We ran AM05 on GeHfO4 [P-3m1] (ordered P3m1 structure with 38% unlike-atom pairs) and found that its calculated E_g is 2.5 eV.
We ran MACE-MPA-0 (machine-learned potential) on V3AlO6 [R3] (remark: without LO-TO splitting) and found that its ω_max(Γ) is 823 cm⁻¹.
When CoCuIn [P3m1] is calculated with DFT-LDA, the DOS near E_F (about ±0.2 eV) is 0.733 states/eV per atom.
We ran DFT (PBEsol) on WZ InP (under 1 GPa pressure) and found that its atomic volume is 25 A^3/atom. Measurements on InP (F-43m) at ambient pressure find a volume of 25.27 Å³/atom (diffraction).
When HfZrC2 [R-3m] is calculated with DFT (PBE), the DOS near E_F (about ±0.2 eV) is 0.147 states/eV per atom, the free-carrier plasma energy averaged over all directions is 3.304 eV, the ab-plane unscreened plasma frequency is 3.288 eV, the Drude ħω_p (c-axis component) is 3.336 eV, the bulk resistivity × MFP, directional mean is 29.73 10⁻¹⁶ Ω m² and the (ρλ)_ab is 30.07 10⁻¹⁶ Ω m².
We ran rev-vdW-DF2 on CoCu [Pm-3m] (remark: doubtful: it includes the strain energy of another functional's geometry) and found that its ΔH_f is 0.3 eV atom⁻¹.
When Sn2ZnO3 [C2/m] is calculated with HSE06@PBE, the calculated E_g is 2.0 eV.
When NiSi2 [Fm-3m] ((110) biaxial strain, ε = +2%) is calculated with DFT (PBEsol), the atomic volume is 13 A^3/atom. In the lab, unstrained NiSi2 (Fm-3m) shows a volume of 13.17 Å³/atom (diffraction).
We ran DFT-LDA on Hf2NbMoN4 [P3m1] and found that its DOS near E_F (about ±0.2 eV) is 0.433 states/eV per atom.
We ran SevenNet-l3i5 (machine-learned potential) on Ge7Sn [P3m1] (+3% biaxial strain in the (0001) plane) and found that its E(ε) − E(0) is 11.93 meV/atom and its average in-plane normal stress (+ tensile, − compressive) is 2.428 GPa.
We ran AM05 on PtPdSi2 [Pmc21] ((001) plane strained biaxially by +3%, remaining dimensions unchanged) and found that its DOS near E_F (about ±0.2 eV) is 0.269 states/eV per atom.
When NaMgF3 [Cmcm] (input structure: Cmcm, No. 63) is calculated with HSE06@PBE, the calculated E_g is 9.2 eV.
We ran PBEsol+D3(BJ) on Al2Se2ClBr [Pmm2] and found that its ΔH_f is -1.1 eV atom⁻¹.
When CuBSe2 [P3m1] is calculated with DFT-LDA, the DOS near E_F (about ±0.2 eV) is 0.264 states/eV per atom and the average Fermi velocity is 3.590 10⁵ m/s.
When IrNiSi [F-43m] is calculated with PET-OMat-S (machine-learned potential) (remark: without LO-TO splitting), the ω_max(Γ) is 253 cm⁻¹.
We ran HSE06@PBE on Ag3PS3 [R3c] and found that its calculated E_g is 2.0 eV.
When GeSnSTe [Amm2] is calculated with DFT-LDA, the ΔH_f is -0.4 eV atom⁻¹.
When HfZrW2Mo2 [Imm2] is calculated with WC (remark: doubtful: it includes the strain energy of another functional's geometry), the ΔH_f is -0.1 eV atom⁻¹.
We ran SevenNet-0 (machine-learned potential) on Mg10AlBi [C2] and found that its wavenumber of the lowest-lying optical phonon at the Brillouin zone centre (negative if imaginary) is 45.85 cm⁻¹.
We ran DFT (r2SCAN) on HfRhGe [P-62m] (+2.25% biaxial strain in the (0001) plane) (remark: doubtful) and found that its E(ε) − E(0) is 10.35 meV/atom.
When Ni9Al3C [P4/mmm] (under 3 GPa pressure) is calculated with DFT (PBE), the DOS near E_F (about ±0.4 eV) is 0.628 states/eV per atom.
When Ga6Al2TeSe7 [P3m1] ((10-10) biaxial strain, ε = +0.5%) is calculated with DFT-LDA, the m_h* (harmonic average over directions) is 0.263 m_0.
We ran MACE-MPA-0 (machine-learned potential) on RuCoAl2 [P4/mmm] and found that its bulk modulus B_0 is 194 GPa.
We ran SevenNet-0 (machine-learned potential) on In8P3As2Sb3 [Pm] and found that its ΔH_f is -0.2 eV atom⁻¹.
We ran DFT (r2SCAN) on a freestanding sheet of WTe2 (isotropic in-plane strain of +2%) and found that its electron affinity is 4.0 eV.
When Ca3GeS [Imma] (-4.5% strain along [010], no Poisson relaxation) is calculated with DFT (PBEsol), the E(ε) − E(0) is 12.11 meV/atom and the uniaxial stress (tension positive) is -3.344 GPa.
We ran PBE+D3(BJ) on InGaAl2O6 [R3] (remark: doubtful: it includes the strain energy of another functional's geometry) and found that its ΔH_f is -2.4 eV atom⁻¹.
We ran DFT (PBEsol) on Na3As-type Na3Sb (uniaxial strain ∥ [1-100]: +1%) and found that its cell length a is 5.339 Å, its cell parameter along the c axis is 9.428 Å, its crystal density is 2.740 g/cm³, its mean NN distance is 3.101 Å, its distance from antimony to the closest atom in its first coordination shell is 3.067 Å and its longest Sb bond length in the first coordination shell is 3.488 Å. As measured, unstrained Na3Sb (Na3As type, P63/mmc) has a density of 2.67 g/cm³. As measured, unstrained Na3Sb (α, hexagonal, P63/mmc) has a = 5.36, c = 9.5 Å.
We ran DFT (PBE) on RhCo3 [Pm-3m] and found that its DOS near E_F (about ±0.2 eV) is 1.340 states/eV per atom, its average Fermi velocity is 2.821 10⁵ m/s, its spin polarization near the Fermi level is -53.76 %, its shear modulus (VRH average) is 93.66 GPa, its Hill-averaged Young's modulus is 242.9 GPa and its elastic stiffness constant C11 is 269.2 GPa.
We ran DFT (PBEsol) on a freestanding sheet of MoSe2 (in the unit cell of NbSe2) and found that its ionization potential is 5.4 eV.
When CoCO3 [R-3c] (+1.5% uniaxial strain along [0001]) is calculated with DFT (PBE), the magnetic moment is 0.0 μB/atom.
When Mn3FeGe4 [R3] (at 4 GPa) is calculated with DFT (PBE), the magnetic moment is 0.9 μB/atom.